Task: estimate the HSE06@PBE result for Ba2HfZrO6 (Fm-3m) (+3% uniaxial strain along [110]).
Answer: theoretical lowest direct band-gap energy E_dir 4.929 eV

Q: What does DFT (PBEsol) give for Ba2TiPbO6 (No. 38) (sheared by +6.75% between the [001] and [010] axes)?
A: The theoretical lowest direct band-gap energy E_dir is 1.210 eV.

Task: estimate the DFT (PBEsol) result for TiAl3-type VPd3 (under biaxial strain of -1.2% in the (001) plane).
Answer: electronic density of states near the Fermi level (within about 0.2 eV) 0.838 states/eV per atom, mean Fermi velocity ⟨vF⟩ 3.007 10⁵ m/s, degree of spin polarisation around EF 19.81 %, max. atomic spin moment ms 0.351 μ_B, total energy per atom referenced to zero strain 3.658 meV atom⁻¹ and average in-plane stress (tensile positive) -3.380 GPa

Task: estimate the MACE-MPA-0+D3(BJ) (machine-learned potential) result for ScAlO3 (No. 155) (under biaxial strain of +0.75% in the (11-20) plane).
Answer: cell volume per atom 10.2 Å³/atom
When unstrained ScAlO3 (Pnma) is measured, the volume is 9.30 Å³/atom (diffraction).